First-principles data

Within HSE06+D3, Ag2SnBr6 (R-3, no. 148) (under an applied pressure of 4 GPa) is found to have an atomic volume of 25.1 Å³ per atom.

Within MACE-MPA-0 (machine-learned potential), LuGa3Al2 (P-3m1, no. 164) is found to have a minimum optical phonon frequency ω_min at the Γ point (imaginary modes negative) of 67.18 cm^-1.

Within GAM, In3Al2P2As3 (R3m, no. 160) is found to have a formation energy per atom of 0.03 eV/atom.

Within PET-OMat-S (machine-learned potential), TiNbSi2 (Pmc21) (remark: without LO-TO splitting) is found to have a maximum zone-center phonon frequency (no LO-TO splitting) of 446 cm^-1.

Rb2NaAgTiSe4 (C222, no. 21) (under an applied pressure of 2 GPa) was studied in PBEsol (remark: without LO-TO splitting), where its maximum zone-center phonon frequency (no LO-TO splitting) equals 340 cm^-1.

NbZrC (P3m1) was studied in r2SCAN, where its electronic density of states near the Fermi level (within about 0.2 eV) equals 0.964 states/eV per atom, its average Fermi velocity equals 2.872 10⁵ m/s, its directionally averaged bare plasma frequency equals 4.288 eV, its ħω_p,ab equals 4.414 eV, its c-axis unscreened plasma energy equals 4.026 eV and its directionally averaged resistivity–mean free path product equals 8.973 10⁻¹⁶ Ω m².

TiVGe (P4/nmm, no. 129) was studied in PBEsol, where its directionally averaged bare plasma frequency equals 3.790 eV, its ħω_p,ab equals 4.186 eV, its c-axis unscreened plasma energy equals 2.836 eV, its directionally averaged resistivity–mean free path product equals 13.59 10⁻¹⁶ Ω m², its ρλ figure of merit for basal-plane transport equals 11.69 10⁻¹⁶ Ω m² and its ρ × λ parallel to the c axis equals 20.14 10⁻¹⁶ Ω m².

Within rVV10, Ge3ScGaTe6 (R3m, no. 160) is found to have a formation energy per atom of -0.36 eV/atom.

MgScTiCSn (Pmmm, no. 47) (+2.25% strain along [010], no Poisson relaxation) was studied in r2SCAN, where its minimum optical phonon frequency ω_min at the Γ point (imaginary modes negative) equals 119.2 cm^-1.

Ru6Ge2Si (P-6, no. 174) (at the lattice parameters of Pd6Ge2Si) was studied in HSEsol, where its electronic density of states near the Fermi level (within about 0.2 eV) equals 0.550 states/eV per atom.

Within HSE06, AgGa3As2Se2 (P-4m2) (+1.2% biaxial strain in the (110) plane) is found to have an atomic volume of 24.4 Å³ per atom.

Within PBEsol, Cu2InAlS4 (I-42m, no. 121) (at the lattice parameters of Cu2GaAlS4) is found to have a minimum optical phonon frequency ω_min at the Γ point (imaginary modes negative) of 60.34 cm^-1.

LaBrI2 (P21/m) was studied in r2SCAN (remark: doubtful), where its effective mass of electrons equals 4.26 m₀.

Within rVV10, H2Pb2Se2BrCl (Cm, no. 8) is found to have an atomic volume of 25.5 Å³ per atom.

Within PET-OMAD-S (machine-learned potential), Ru3Pt (Pm-3m, no. 221) is found to have a Hill shear modulus of 201.5 GPa, an isotropic Young's modulus in the Voigt–Reuss–Hill (VRH) scheme of 496.7 GPa, a highest phonon frequency at q = 0 for the cell used in the calculation of 182.5 cm^-1, a ΔE_mix vs. Fm-3m Pt and Fm-3m Ru of -0.101 meV atom⁻¹, a VRH Poisson's ratio of 0.232 and a longitudinal wave velocity of the polycrystalline aggregate of 6.189 km s⁻¹.

Within PET-OMat-S (machine-learned potential), Ga3NAs2 (I-4m2, no. 119) (+0.5% isotropic strain within the (001) plane) is found to have an atomic volume of 19.2 Å³ per atom.

In the lab, unstrained YSi2 (P6/mmm) shows a volume of 17.71 Å³/atom (diffraction). Within HSE06, hexagonal yttrium disilicide (+2.4% uniaxial strain parallel to [1-100]) is found to have an atomic volume of 18.7 Å³ per atom.

Within PBEsol, Al3InS6 (Cm, no. 8) is found to have a minimum optical phonon frequency ω_min at the Γ point (imaginary modes negative) of 56.48 cm^-1, a one-third of the trace of the high-frequency dielectric tensor of 4.616 and an orientationally averaged refractive index in the long-wavelength limit of 2.148.

Within SG4, InGa3As2Sb2 (Amm2, no. 38) is found to have an atomic volume of 26.9 Å³ per atom.

Within RS-DDH, Cu2CdGeS3Te (Cm, no. 8) is found to have a calculated electronic band gap of 0.96 eV.

Measurements on unstrained PbTe (Fm-3m) find a refractive index of 5.48 (at 18520 nm). Measurements on unstrained PbTe (rock-salt, Fm-3m) find an electronic permittivity of 32.6. rocksalt lead monotelluride (Fm-3m, no. 225) (+2.25% uniaxial strain parallel to [110]) was studied in N12 (remark: doubtful), where its one-third of the trace of the high-frequency dielectric tensor equals 27.21 and its orientationally averaged refractive index in the long-wavelength limit equals 5.216.

Within PBEsol, Li2CdSnS4 (I-42m, no. 121) is found to have a hole effective mass (harmonic mean over directions) of 0.567 m₀, a Hill shear modulus of 15.92 GPa, an isotropic Young's modulus in the Voigt–Reuss–Hill (VRH) scheme of 42.23 GPa, an elastic constant C11 of 58.10 GPa and an elastic constant C12 of 41.44 GPa.

GeSn6C (P3m1) was studied in PBEsol, where its electronic density of states near the Fermi level (within about 0.2 eV) equals 0.342 states/eV per atom.

TiSi2C3 (P3m1) (-3% uniaxial strain along [0001]) was studied in PET-OMat-S (machine-learned potential), where its strain energy per atom equals 12.20 meV atom⁻¹ and its applied uniaxial stress (σ > 0 for tension) equals -11.24 GPa.